Simulation summary

C2H2BClF3N (space group No. 2), at 1 GPa | r2SCAN+D3(BJ) | unit-cell edge length a: 7.252 Å | unit-cell edge length b: 7.266 Å | c-axis lattice parameter: 8.939 Å | D_calc: 2.086 g/cc | average nearest-neighbour interatomic distance: 1.282 Å | shortest bond length from N to its first coordination sphere: 1.141 Å
CaRhAs (space group No. 198), at 6 GPa | r2SCAN meta-GGA | unit-cell edge length a: 6.241 Å | D_calc: 5.953 g/cc | average nearest-neighbour interatomic distance: 2.539 Å | shortest bond length from Ca to its first coordination sphere: 3.011 Å | longest Ca–neighbour distance in the first coordination sphere: 3.828 Å | relative volume variation: -5.803 %
C40H42 (space group No. 2) | rVV10 | unit-cell edge length a: 6.287 Å | unit-cell edge length b: 9.257 Å | c-axis lattice parameter: 13.65 Å | D_calc: 1.198 g/cc | average nearest-neighbour interatomic distance: 1.135 Å | shortest bond length from C to its first coordination sphere: 1.088 Å; vs expt.: a = 6.584, b = 9.219, c = 13.54 Å (single crystal, 100 K, single-crystal X-ray diffraction, on the paper's own axes)
BiSb3S3Te3 (space group Imm2) | r2SCAN meta-GGA | unit-cell edge length a: 3.887 Å | unit-cell edge length b: 5.773 Å | c-axis lattice parameter: 25.09 Å | D_calc: 6.212 g/cc | average nearest-neighbour interatomic distance: 2.836 Å | shortest bond length from Te to its first coordination sphere: 2.886 Å